Simulation summary

HSE12s run on AlN7Sc6 (Immm) finished: transverse speed of sound in a polycrystal = 6.371 km/s, elastic Debye temperature = 945.6 K
PET-OMat-S (machine-learned potential) run on Ga5AlP4Bi2 (Pmm2) finished: volume = 24.5 Å³/atom
DFT-PBEsol run on MgPb4S4Se (C2/m) finished: formation energy = -0.70 eV/atom
DFT-HSE06 run on AlAs4In3 (R3m) finished: calculated smallest direct gap = 0.809 eV
PET-OMat-S (machine-learned potential) run on Hg6S2Se3Te (P3m1) finished: shear modulus (Hill average) = 14.25 GPa, Young's modulus (Hill average) = 38.29 GPa, elastic constant C11 = 59.78 GPa, elastic constant C12 = 32.75 GPa, elastic constant C13 = 27.58 GPa, elastic constant C33 = 71.75 GPa
revPBE0 run on CdS3TeZn3 (Cm), +3% uniaxial strain along [100], other dimensions held finished: lowest optical phonon at the zone centre (negative if imaginary) = 41.79 cm⁻¹
DFT-PBEsol run on O3ScY (R-3) finished: formation energy = -3.63 eV/atom
BLYP run on Au5V3 (Amm2) (remark: doubtful) finished: density of states within about 0.2 eV of the Fermi level = 1.015 states/eV per atom, spin polarisation near the Fermi level = 24.00 %, largest spin moment on one atom = 1.846 μB
DFT-r2SCAN run on Al2PAs (P-4m2), +1.2% uniaxial strain along [001] finished: volume = 21.7 Å³/atom
PET-MAD-S 1.6 (machine-learned potential) run on NW2 (P6_3/mmc), +1.5% biaxial strain in the (10-10) plane finished: energy relative to the unstrained cell = 8.647 meV/atom, mean in-plane stress, positive in tension = 7.652 GPa
DFT-r2SCAN run on AgCsRbSb (Ama2), +3% biaxial strain in the (001) plane, other dimensions held finished: static dielectric constant = 12.3
DFT-r2SCAN run on FrCuO2 (Cmcm) finished: formation energy = -1.10 eV/atom
DFT-r2SCAN run on AlIn2PSb2 (P1) finished: volume = 29.7 Å³/atom
DFT-r2SCAN run on CuLuSe2 (C2/m) finished: shear modulus (Hill average) = 32.94 GPa, Young's modulus (Hill average) = 83.30 GPa, Poisson's ratio (Hill average) = 0.264, longitudinal speed of sound in a polycrystal = 3.730 km/s, transverse speed of sound in a polycrystal = 2.111 km/s
DFT-PBEsol run on Mg3RuSc2 (P4/mmm) finished: lowest optical phonon at the zone centre (negative if imaginary) = 97.14 cm⁻¹
DFT-r2SCAN run on Ti2InN (R-3m) finished: lattice constant a = 3.069 Å, lattice constant c = 21.10 Å, density = 6.498 g/cm³, mean distance to the nearest neighbour = 2.317 Å [expt.: Ti2InN (hexagonal, P63/mmc): density = 6.54 g/cm³ (X-ray density)]
DFT-r2SCAN run on GeHfN2O (I4mm) finished: electron effective mass = 0.20 m_e
r2SCAN+D3(BJ) run on S3Se2TeTi3 (R3), at 1 GPa finished: calculated band gap = 0.00 eV
B1WC run on Ba2H2Se (I4/mmm) finished: calculated band gap = 3.06 eV
DFT-PBEsol run on Ge2SbScTe5 (Cm) (remark: doubtful: the gap is so narrow that the bands may be inverted) finished: electron effective mass = 0.11 m_e
DFT-r2SCAN run on BiBr6KSr (P312) finished: volume = 39.5 Å³/atom
DFT-HSE06 run on BaRh2Sb2 (I4/mmm) finished: lowest optical phonon at the zone centre (negative if imaginary) = 80.08 cm⁻¹
MEAM (force field) run on fcc Ca (Fm-3m), +1.5% uniaxial strain along [111] finished: volume = 43.8 Å³/atom [expt.: unstrained Ca (Fm-3m): volume = 43.34 Å³/atom (diffraction)]
DFT-r2SCAN run on ZnHg2S3 (Cc) finished: mean distance from the Zn site to its 4 nearest neighbours = 2.342 Å